DFT results

| crystal | symmetry | case | theory | remark | calculated electronic band gap [eV] | experiment |
|---|---|---|---|---|---|---|
| Mo$_3$RhPt$_2$ | P4/mmm, tetragonal | same cell size and shape as Ta$_3$RhPt$_2$ | WC | - | 0.00 | - |
| ZrS$_2$ | R$\bar{3}$m, rhombohedral | pressure: 2 GPa | HSEsol | - | 1.15 | ZrS2 (P-3m1) at ambient pressure: band gap = 1.82 eV |
| Zr$_3$Pt$_4$As$_4$ | I$\bar{4}$2m, tetragonal | - | DFT-LDA | - | 0.20 | - |
| LaAgO3 | R-3c | on the lattice of LaCuO3 | WC | - | 0.00 | - |
| Ca$_2$YCu$_3$ | P4/mmm, tetragonal | same cell size and shape as Ca$_2$YZn$_3$ | optB88-vdW | - | 0.00 | - |
| CaAu$_2$Ge$_2$ | I4/mmm, tetragonal | same cell size and shape as CaPd$_2$Ge$_2$ | r2SCAN meta-GGA | - | 0.00 | - |
| ZnPbP2 | I-42d | +2% biaxial strain in the (001) plane | HISS | - | 0.81 | - |
| ScInGaAl$_3$P$_6$ | P3, trigonal | - | DFT-LDA | - | 1.61 | - |
| BaLaCuSe$_4$ | I4mm, tetragonal | - | HSE06 hybrid DFT | - | 0.00 | - |
| CaMg$_2$Te$_3$ | C2/m, monoclinic | - | GAM | - | 1.00 | - |
| CaCe$_2$ZrO$_6$ | R$\bar{3}$, rhombohedral | - | HISS | doubtful | 5.13 | - |
| InSi$_3$C$_3$N | Pm, monoclinic | - | M08-HX | - | 5.51 | - |
| AuPS$_2$ | Pm, monoclinic | (100) plane strained biaxially by +2%, remaining dimensions unchanged | r2SCAN+D4 | - | 0.75 | - |
| Ba2Sn3O8 | C2/m | +1.5% biaxial strain in the (001) plane | HISS | - | 4.87 | - |
| 3R-WS2 | R3m | at 0.5 GPa | HSEsol | - | 1.49 | WS2 (3R, R3m) at ambient pressure: optical gap = 2.07 eV |
| Ir4PdPt3 | I4/mmm | - | DFT (PBEsol) | - | 0.00 | - |
| TaIrGe | P$\bar{6}$m2, hexagonal | - | HISS+SOC | - | 0.00 | TaIrGe (cubic half-Heusler (LiAlSi-type), F-43m): band gap = 1.64 eV (ceramic, 300 K, UV-vis diffuse reflectance) |
| Ac$_2$AlInTe$_4$ | Pm, monoclinic | - | DD-RSH-CAM | - | 1.62 | - |
| AlN | P6$_3$/mmc, hexagonal | - | HSE12 | - | 6.75 | AlN (2H, P63mc): band gap = 6.2 eV (direct) |
| SrTaIr | P4/nmm, tetragonal | - | DFT-LDA | - | 0.00 | - |
| BaSrPd2Ga2 | P-3m1 | - | HSE06 hybrid DFT | - | 0.00 | - |
| TaBiV$_2$O$_{10}$ | Amm2, orthorhombic | - | evGW0@r2SCAN | - | 2.64 | - |
| TaSnSe2 | P-6m2 | -0.75% uniaxial strain along [1-100] | r2SCAN meta-GGA | - | 0.00 | - |
| Ti$_3$NbMoGe$_3$ | P4mm, tetragonal | - | rMS-RPBEl | - | 0.00 | - |